compound; space group; system; experiment; functional; remark; result
Sc4Zr5S9; P-6m2, #187; (10-10) slab; -; r2SCAN+rVV10; -; E_surf 1.5 J/m²
Co3In4Ga3; Im-3m, #229; -; -; r2SCAN; -; K0 88 GPa
NdTi5Sb; R3m; -; -; r2SCAN; 4f moments left out; net spin moment 0.0 μ_B/atom
NaMnO2; Pmmn; -; volume = 10.84 Å³/atom (diffraction); r2SCAN+U; -; cell volume per atom 11 A^3/atom
Fe2Ni; Pnma, #62; -; -; r2SCAN; -; "ρ_calc 8.22 g/cm³; formation energy with respect to competing phases 53 meV/atom; cohesive energy Ec 4.69 eV atom⁻¹; electronic DOS g(EF) 0.62 per eV per atom"
AuIn2Bi; P-3m1; -; -; r2SCAN+rVV10; -; cell volume per atom 26 A^3/atom
AlCrO2; R-3m, #166; -; -; r2SCAN; -; "maximum magnetic moment on an individual atom 2.87 Bohr magnetons; magnetisation μ0M 0.00 T; magnitude of the spin polarization at the Fermi level 0.00 %; lowest energy among non-FM spin configurations, referenced to FM -429 meV per magnetic atom"
Fe2PdS4; P2_1/c, #14; -; -; r2SCAN+rVV10; -; "maximum magnetic moment on an individual atom 3.31 Bohr magnetons; magnetisation μ0M 0.00 T; lowest energy among non-FM spin configurations, referenced to FM -493 meV per magnetic atom"